Crystal & Space group & Case & Method & Result & observed \\
\hline
BaN$_2$ & C2/c & - & r²SCAN & formation enthalpy -0.68 eV atom⁻¹ & formation enthalpy = -41 kcal/mol (298 K) \\
BaLaAuS$_3$(010) slab & Cmcm & - & r²SCAN+rVV10 & surface formation energy 0.73 J/m² & - \\
MgRh$_6$Ge$_3$P & P-6m2 & - & the RPA on formation and cohesion (on r²SCAN's orbitals) & RPA atomization energy per atom 5.16 eV atom⁻¹; RPA-calculated E$_{form}$ -0.60 eV atom⁻¹ & - \\
Li2CaGeO4 & I-42m & - & r²SCAN & V/N 10.8 Å³ per atom & volume = 10.89 Å³/atom (diffraction) \\
TbRh2Ge2 & I4/mmm & (001) surface & r²SCAN & surface formation energy 1.28 J/m² & - \\
CsTe$_4$ & P2$_1$/c & - & diffusion Monte Carlo on cohesion (with LDA's fixed nodes) & atomisation energy per atom calculated with diffusion QMC 2.486 eV atom⁻¹ & - \\
CaCuSF & P4/nmm & - & AFQMC on cohesion (with the RPA's size correction) & E$_{coh}$ (AFQMC) 4.57 eV atom⁻¹; relative correlation contribution to the cohesive energy 34 % & - \\
Th$_3$AsN$_3$ & R-3 & - & HSE06 & calculated E$_g$ (direct) 1.09 eV & - \\
CaMo6Se8 & R-3 & - & r²SCAN & crystal density 6.53 g/cm³; energy relative to the most stable decomposition products 6 meV/atom; E$_{coh}$ 4.57 eV atom⁻¹; total density of states (TDOS) at E$_F$ 0.55 per eV per atom & - \\
Pm$_2$RhSi$_3$ & P6/mmm & - & r²SCAN & V/N 20.3 Å³ per atom & - \\
Co$_7$Pd & P-6m2 & - & r²SCAN & formation enthalpy 0.06 eV atom⁻¹ & - \\
Ti$_6$SiC$_4$ & Cmcm & - & r²SCAN+DMFT at 600 K with a fixed double counting, paramagnetic & band gap of the paramagnetic state from DMFT 0.0 eV; DMFT mass enhancement 1.12; γ$_{DMFT}$ per f.u. 8.5 mJ/(mol K²); largest instantaneous local magnetic moment along one axis from DMFT 1.55 Bohr magnetons; maximum single-axis long-lived local moment of the paramagnetic phase from DMFT 0.09 Bohr magnetons & - \\